LiSc6RuI12 [R-3, no. 148] was studied in r2SCAN+rVV10, where its bulk modulus equals 23 GPa.

cinnabar (mercuric sulfide) (element: S) was studied in r2SCAN, initial state alone, where its mean initial-state estimate of the S 2p3/2 binding energy equals 160.62 eV and its range of the initial-state estimates of S 2p3/2 over the sites equals 0.00 eV.

Within DFT (r2SCAN), Zr5Pt2In4(110) surface [Pnnm, no. 58] is found to have a surface energy of 1.64 J/m2.

Within vdW-DF3-opt2, aluminium sulfide [P321, no. 150] is found to have a barrier to sliding of 0.24 meV/Å² and a barrier to sliding, at the harder gap if there are two of 0.25 meV/Å².

Within hybrid DFT (HSE06), Hf2Pt2SnGe [I-42d] is found to have a calculated band gap of 1.34 eV.

MgAl2SnN4(100) surface [Pmn2_1, no. 31] was studied in DFT (r2SCAN), where its surface energy equals 2.08 J/m2.

Os2Ga5Si(021) surface [C2/m, no. 12] was studied in DFT (r2SCAN), where its surface energy equals 1.14 J/m2.

Within HSE06 with spin-orbit coupling where it matters, averaged at 300 K, over all directions, Ca3PN [Pnma, no. 62] (carriers: holes) is found to have a mean hole mass in HSE06 of 0.79 mₑ.

In3Te4 [R-3m] was studied in r2SCAN+rVV10, where its net moment equals 0.00 μB/atom.

Cu13Se2S5 [P2_1, no. 4] was studied in DFT (r2SCAN), where its net moment equals 0.00 μB/atom.

Within optB86b-vdW, SrCu2O2 [I4_1/amd, no. 141] is found to have a volume of 14.6 Å³/atom.

KMg2BiTe [Pnma] was studied in HSE06+D3, where its energy of formation equals -0.76 eV/atom.

Within hybrid DFT (HSE06), ordered Cd0.2Zn0.8Se [I-4, no. 82] is found to have a calculated least direct gap of 2.24 eV and a calculated band gap with spin-orbit coupling of 2.10 eV. Experimentally, Cd0.2Zn0.8Se (alloy, zincblende, F-43m) has a band gap of 2.37 eV (film, 300 K, spectroscopic ellipsometry).

Within G0W0@r2SCAN, Mg3NF3 [Pm-3m, no. 221] is found to have a calculated excess of the least direct gap over the band gap by G0W0, before the exciton of 0.00 eV.

Within hybrid DFT (HSE06), AgTa3Se6 [Cmc2_1, no. 36] is found to have a calculated band gap of 0.00 eV.

Within r2SCAN+rVV10, the (310) surface of CaMgCdTe3 [Cc] is found to have a surface energy of 0.40 J/m2.

Y2HgMn4Te4O24 [P-1, no. 2] was studied in r2SCAN+U, where its shear modulus equals 36 GPa and its Young's modulus equals 98 GPa.

Within r2SCAN+rVV10, ScHf3P4 [Pm-3m, no. 221] is found to have a net moment of 0.00 μB/atom.

barium hexafluoroplumbate [R-3, no. 148] was studied in hybrid DFT (HSE06), where its calculated band gap equals 5.36 eV.

Within r2SCAN+rVV10, zinc silicon nitride [I-42d, no. 122] is found to have a net moment of 0.00 μB/atom.

KGdRu3Si2As [P4/nmm, no. 129] was studied in DFT (r2SCAN), where its bulk modulus equals 34 GPa.

GdBi17Sb6TeSe35 [Pm] was studied in r2SCAN+rVV10, where its density equals 6.90 g/cm³, its energy above competing phases equals 30 meV/atom and its cohesive energy equals 3.13 eV/atom.

Within DFT (r2SCAN), Mo2GaN [Cmcm, no. 63] is found to have a volume of 12.6 Å³/atom.

ScGaS3 [P31c, no. 159] was studied in r2SCAN+rVV10, where its density equals 3.19 g/cm³, its energy above competing phases equals 29 meV/atom and its cohesive energy equals 4.78 eV/atom.